{"compound": "BiSb5Te9", "space_group": "P1, triclinic", "system": "neutral Bi-on-Sb antisite (Bi_Sb) (site 4 of 5), 30-atom simulation cell, with respect to the elemental phases", "method": "MACE-MPA-0 (machine-learned potential)", "remark": "doubtful: it includes the strain energy of another functional's geometry", "defect formation enthalpy ΔHf [eV]": -0.25}
{"compound": "MoWN2", "space_group": "P63/mmc, hexagonal", "system": "neutral Mo-on-W antisite (Mo_W), 32-atom simulation cell, with respect to the elemental phases", "method": "DFT-LDA", "remark": "doubtful: it includes the strain energy of another functional's geometry", "defect formation enthalpy ΔHf [eV]": -0.53}
{"compound": "MnSe", "space_group": "R-3m", "system": "P substituting for Se, 1 in 14", "method": "DFT (PBEsol)", "cell length a [Å]": 3.730, "length of lattice vector c [Å]": 9.030, "average distance from the impurity site to the 6 nearest atoms [Å]": 2.384, "volume change per atom [%]": -2.792}
{"compound": "NiPdFeMn", "space_group": "Ama2, orthorhombic", "system": "(100) facet, 8.6 Å slab", "method": "DFT (PBE)", "surface formation energy [J/m^2]": 1.53}
{"compound": "chalcopyrite copper gallium selenide", "method": "DFT (PBE)", "theoretical density [g/cm3]": 5.339, "mean nearest-neighbour distance [Å]": 2.440, "cell length a [Å]": 5.672, "length of lattice vector c [Å]": 11.26, "average nearest-neighbor distance around Ga (CN = 4) [Å]": 2.471, "observed": "density = 5.57 g/cm³ (chalcopyrite, 298 K), a = 5.618 Å"}
{"compound": "Si6CN7", "space_group": "Pm", "system": "close pair", "method": "SevenNet-l3i5 (machine-learned potential)", "pair interaction energy (negative = attractive) [eV]": -0.282}
{"compound": "Al2PAs", "space_group": "R3m, rhombohedral", "system": "(11-20) facet, 9.9 Å slab", "method": "SevenNet-l3i5 (machine-learned potential)", "surface formation energy [J/m^2]": 0.76}
{"compound": "Al2Zn", "space_group": "P-3m1, trigonal", "system": "-3% biaxial epitaxial strain on (0001), i.e. {111} referred to the cubic parent cell", "method": "DFT-LDA", "DOS near EF (about ±0.4 eV) [states/eV per atom]": 0.339}
{"compound": "BaPCl", "space_group": "Cc", "system": "(010) surface, 4.7 Å film", "method": "HSE06@PBE", "computed Eg [eV]": 2.03}
{"compound": "trititanium pentoxide (Ti3O5)", "space_group": "Cmcm, orthorhombic", "system": "(001) facet, 5.0 Å slab", "method": "PET-OMat-S (machine-learned potential)", "surface formation energy [J/m^2]": 0.95}
{"compound": "CdTeMoO6", "space_group": "P-421m, tetragonal", "system": "2D form, 2 monolayers", "method": "DFT (PBE)", "E_vac − E_VBM [eV]": 8.31}
{"compound": "Co2Mn", "space_group": "P-3m1, trigonal", "system": "(0001) facet, 17.8 Å slab", "method": "r2SCAN meta-GGA", "remark": "doubtful", "DOS near EF (about ±0.2 eV) [states/eV per atom]": 1.509}
{"compound": "Tl5Th3", "space_group": "Cmcm, orthorhombic", "system": "Sn substituting for Tl (Sn_Tl) (site 2 of 3), substitution level 1/20", "method": "r2SCAN meta-GGA", "cell length a [Å]": 10.38, "unit-cell edge length b [Å]": 8.383, "length of lattice vector c [Å]": 10.46, "average distance from the impurity site to the 10 nearest atoms [Å]": 3.305, "volume change per atom [%]": -0.140}
{"compound": "ReSnS4", "space_group": "P-6m2, hexagonal", "system": "Sb substituting for S (Sb_S) (next to 3 Re), substitution level 1/16", "method": "optB88-vdW", "DOS near EF (about ±0.4 eV) [states/eV per atom]": 0.362}
{"compound": "vanadium disulfide (VS2)", "space_group": "P-3m1, trigonal", "system": "2D form, 3 monolayers", "method": "DFT (PBEsol)", "DOS near EF (about ±0.2 eV) [states/eV per atom]": 0.677}
{"compound": "β-MnO2", "space_group": "P42/mnm", "system": "(100) surface, 8.9 Å film", "method": "DFT (PBE)", "remark": "not the ground state; doubtful", "electron spin polarization in an energy window around EF [%]": 99.81}